GFN1-xTB (tight binding) gives hexagonal diamond elemental tin (No. 194) (-1% biaxial strain parallel to (0001)) a V/N of 34.1 Å³ per atom. Experimentally, unstrained Sn (I41/amd) has a volume of 27.05 Å³/atom (diffraction). r2SCAN gives YScAu2Ge2 (P3m1) (+0.8% biaxial strain in the (0001) plane) a unit-cell edge length a of 4.409 angstrom, a length of lattice vector c of 7.109 angstrom, a mass per unit volume of 9.338 g/cc, a ⟨dNN⟩ of 2.722 angstrom, a smallest first-neighbour distance of scandium of 2.873 angstrom and a maximum distance from Sc to its first-shell neighbors of 3.562 angstrom. PET-MAD-S 1.6 (machine-learned potential) gives Ba₄ZnBi₅ (No. 12) (remark: doubtful: the cell's symmetry or starting geometry may have kept it from a lower structure) a maximum phonon frequency at Γ (simulation cell) of 179.7 cm⁻¹. HSE12 gives TaCrC (No. 156) a D(E) averaged from about 0.2 eV below to about 0.2 eV above EF of 0.259 states/eV per atom and a mean carrier speed at the Fermi energy of 6.127 10⁵ m/s. r2SCAN gives Cr₂Pt₃ (No. 139) (using the V₂Pt₃ cell parameters) (remark: doubtful) a lowest optical phonon frequency at Γ (imaginary shown as negative) of 60.95 cm⁻¹. HSE06 predicts that SrLu2Se4 (Fd-3m) has a calculated direct gap Eg,dir of 3.295 eV. PBEsol predicts that HfVGa (No. 74) has a lowest optical phonon frequency at Γ (imaginary shown as negative) of 109.3 cm⁻¹, a λep of 0.638 and a mean free path le of conduction electrons at 300 K of 2.108 nm. rVV10 gives InGa₅Te₃Se₃ (No. 8) an E_form of -0.41 eV/atom. r2SCAN predicts that MgCd₂Se₃ (No. 36) has a V/N of 28.0 Å³ per atom. r2SCAN predicts that ZnSe (zinc(II) selenide) (No. 136) has a lowest optical phonon frequency at Γ (imaginary shown as negative) of 19.92 cm⁻¹, an average ε∞ of 6.028, a lattice thermal conductivity at 300 K, averaged over x, y and z of 8.223 W m-1 K-1, a κL (⊥ c, 300 K) of 7.190 W m-1 K-1, a lattice thermal conductivity κL along c at 300 K of 10.29 W m-1 K-1 and a directionally averaged lattice thermal conductivity at 300 K without isotope scattering of 8.502 W m-1 K-1. Experiment gives ZnSe (F-43m) a thermal conductivity of 18 W/(m K) (polycrystal, CVD). Experiment gives ZnSe (cubic, F-43m) an electronic permittivity of 5.9 and a thermal conductivity of 18 W/(m K) (single crystal). Experiment gives ZnSe (sphalerite, F-43m) a thermal conductivity of 19 W/(m K). r2SCAN gives Ca₂Zn₃Se₄Te (No. 44) an average ε∞ of 5.430 and a static refractive index n(0) averaged over directions of 2.330. r2SCAN gives LaAuSO₂ (No. 4) (-3.6% equibiaxial strain in (001), other strain components zero) a lowest optical phonon frequency at Γ (imaginary shown as negative) of 36.98 cm⁻¹.